hybrid DFT (HSE06) gives Ga2Al2Te5Se [No. 1] a computed minimum direct band gap of 1.859 eV and a hole effective mass (harmonic mean over directions) of 0.395 m0.
GW (G₀W₀@PBEsol) predicts that C14H6Br2O2 [P-1] has a computed minimum direct band gap of 3.005 eV.
HSE06+D3(BJ) gives ordered Zr0.2Ti0.8O2 [No. 164] a computed minimum direct band gap of 4.118 eV. When Zr0.2Ti0.8O2 (I41/amd) is measured, the band gap is 3.29 eV (nanostructure, UV/vis spectroscopy).
DFT (r2SCAN) gives Ta2SnO6 [C2/c] (-3% biaxial strain in the (010) plane) a computed minimum direct band gap of 2.315 eV.
MS2 predicts that 4H-SiC [P63mc] (+4.5% shear strain between [1-100] and [11-20]) has a computed minimum direct band gap of 3.496 eV. In the lab, unstrained SiC (cubic, F-43m) shows a smallest direct gap of 6.0 eV (300 K).
SCAN0 predicts that LiCu2SbS4 [No. 121] has a computed minimum direct band gap of 2.019 eV.
DD-r2SCANH predicts that Ca2TeF2 [No. 164] (-1.5% isotropic strain within the (11-20) plane) has a computed minimum direct band gap of 3.317 eV.
hybrid DFT (HSE06) predicts that Li2MgSnSe4 [No. 82] has a computed minimum direct band gap of 2.850 eV and a hole effective mass (harmonic mean over directions) of 0.618 m0. In experiments on Li2MgSnSe4 (orthorhombic diamond-like, Pmn21), the band gap is 2.62 eV (powder, 300 K, UV-vis-NIR diffuse reflectance).
hybrid DFT (HSE06) gives NaYSSe [R3m] (+3% shear strain between [0001] and [1-100]) a computed minimum direct band gap of 3.823 eV, a median optical transition energy E_med of 7.004 eV, an energy relative to the unstrained structure of 1.624 meV per atom and a tangential stress of 0.733 GPa.
vdW-DF gives N (nitrogen) [No. 194] a computed minimum direct band gap of 6.676 eV. In the lab, N2 (Pa-3) shows an optical gap of 8.5 eV (film, 6 K, VUV absorption).
SCAN gives BeHg3S4 [No. 215] ((001) biaxial strain, ε_∥ = +2.4%, ε_⊥ = 0) a computed minimum direct band gap of 0.702 eV.
r2SCAN0 predicts that chalcopyrite copper gallium selenide ([110], [001] shear strain component = +1.2%) has a computed minimum direct band gap of 2.219 eV. Measurements on unstrained CuGaSe2 (chalcopyrite, I-42d) find a band gap of 1.68 eV.
hybrid DFT (HSE06) gives AuIn3As2S2 [No. 115] (constrained to the AgIn3As2S2 lattice) a computed minimum direct band gap of 0.194 eV.
MS2 predicts that ScGe2InTe5 [No. 156] (remark: doubtful: the gap is so narrow that the bands may be crossed or inverted) has a computed minimum direct band gap of 0.776 eV.
GW (G₀W₀@r2SCAN) predicts that SrSc2HfO6 [No. 148] has a computed minimum direct band gap of 6.710 eV.
DFT (PBEsol) predicts that K2Au2TiSe4 [C222] (on the lattice of K2Ag2TiSe4) has a computed minimum direct band gap of 1.147 eV.
hybrid DFT (HSE06) predicts that Mg2CdZn2O5 [No. 119] has a computed minimum direct band gap of 2.725 eV.
DFT (PBEsol) gives HfZrTi2O8 [No. 89] a computed minimum direct band gap of 3.007 eV.
B3PW91 gives BaSrSnS4 [No. 107] a computed minimum direct band gap of 1.996 eV.
SOGGA11-X predicts that orthorhombic cesium lead tribromide (uniaxially strained by -0.8% along [010]) has a computed minimum direct band gap of 5.426 eV and a median optical transition energy E_med of 9.027 eV.
MN15 gives YSeCl [Pmmn] (on the lattice of YSCl) a computed minimum direct band gap of 4.391 eV.
rev-vdW-DF2 gives GeSb4S7 [No. 164] ((0001) biaxial strain, ε_∥ = +1.5%, ε_⊥ = 0) a computed minimum direct band gap of 0.356 eV.
DFT (PBEsol) predicts that GaAl6NAs6 [Cm] has a computed minimum direct band gap of 0.290 eV.
r2SCAN0 gives MgAg2SnS4 [No. 111] a computed minimum direct band gap of 2.489 eV.